Calculated properties

CaMoO4 (C2/m) | HSE | calculated band gap 5.67 eV [measured: CaMoO4 (I41/a): band gap = 4.76 eV (single crystal, optical absorption edge)]
hexagonal yttrium oxide sulfide (P-3m1) | HSE | calculated band gap 4.16 eV [measured: band gap = 4.7 eV]
MnCo3 (Pmmn) | r²SCAN | calculated band gap 0.00 eV
Al4SnS8 (R3m) | HSEsol | calculated band gap 1.41 eV
Ba5In6O14 (Cmc2_1) | an optimally tuned hybrid with spin-orbit coupling | calculated band gap 4.18 eV
In2SnSe (I-42d) | HSE06+D3 | calculated band gap 0.30 eV
AgAl3As2Se2 (P-4m2) | DD-RSH-CAM with spin-orbit coupling | calculated band gap 2.38 eV
InAsO3 (R3m) | HSEsol | calculated band gap 4.43 eV
TaV2C (C2/m) | r²SCAN | calculated band gap 0.00 eV
MnCo7 (Fm-3m) | r²SCAN | calculated band gap 0.00 eV
CsAgZrTe3 (Cmcm) | HSE | calculated band gap 0.25 eV
YWO4 (Cmmm) | r2SCAN+U | calculated band gap 1.90 eV